Sr2IrPtO6 (P-3m1) / MS-PBEl (remark: doubtful: it includes the strain energy of another functional's geometry) / formation energy per atom -1.4 eV atom⁻¹
MnRu3Co2 (Amm2) / PBEsol / formation energy per atom 0.0 eV atom⁻¹
Mg2BeZn2Te5 (I-4m2), -0.8% strain applied along the [110] axis / PET-OMAD-S (machine-learned potential) / volume per atom 29 Å³ per atom
KCaBi (P4/nmm) / r2SCAN / wavenumber of the lowest-lying optical phonon at the Brillouin zone centre (negative if imaginary) 51.46 cm-1
PuCo3 (R-3m), +1.5% biaxial strain in the (0001) plane / PBEsol (remark: doubtful) / length of lattice vector a 4.881 angstrom / lattice parameter c 23.66 angstrom / ρ 12.88 g cm⁻³ / mean distance to the closest neighbouring atom 2.505 angstrom / shortest Pu–X distance (X in the first shell) 2.805 angstrom / maximum distance from Pu to its first-shell neighbors 3.325 angstrom; vs experimental value: unstrained PuCo3 (PuNi3 type, R-3m): a = 5.003, c = 24.42 Å
tetragonal Zn2TiO4 / PBEsol / electron effective mass m* 1.51 m_e
MgFePdPt (Pmma), Pmma site ordering, fraction of unlike pairs = 75% / PET-OMat-S (machine-learned potential) / volume per atom 15 Å³ per atom
FeRuCo16 (C2/m) / PBEsol / average DOS within approximately ±0.4 eV of the Fermi level 1.265 states/eV per atom / electron spin polarization in an energy window around E_F -38.66 % / maximum spin magnetic moment on a single atom 2.644 μB
Ag3AsS4 (Pmn21), +1% biaxial strain in the (100) plane / PET-OMat-S (machine-learned potential) / volume per atom 23 Å³ per atom; vs experimental value: unstrained Ag3AsS4 (Pmn21): volume = 22.33 Å³/atom (diffraction)
Al2S3 (I4_1md), fixed Al2Se3 cell / PBEsol / stiffness matrix element C33 42.03 GPa / stiffness matrix element C44 17.89 GPa / ν_VRH 0.150 / longitudinal wave velocity of the polycrystalline aggregate 4.929 km s⁻¹ / polycrystalline transverse sound velocity 3.162 km s⁻¹ / Debye temperature from elastic constants 343.8 K
SnPbGe3Si (Cm), Cm site ordering, fraction of unlike pairs = 57% / SevenNet-0 (machine-learned potential) / energy per atom referenced to the Cm-ordered phase with 71% unlike pairs 9.200 meV atom⁻¹
CeCo2Si2 (I4/mmm) / LDA / average DOS within approximately ±0.2 eV of the Fermi level 1.396 states/eV per atom
Mo2VSe6 (C2/m) / r2SCAN+rVV10 / magnetization M 0.1 μ_B/atom
Ti2MnIr2PdAl2 (P-4m2), +1.6% (001) biaxial strain / PBEsol / volume per atom 14 Å³ per atom
AgSn2Te3 (Immm) / PBEsol / average DOS within approximately ±0.2 eV of the Fermi level 0.379 states/eV per atom
FeNiSe2 (Pnnm) / MACE-MPA-0 (machine-learned potential) / K_0 72 GPa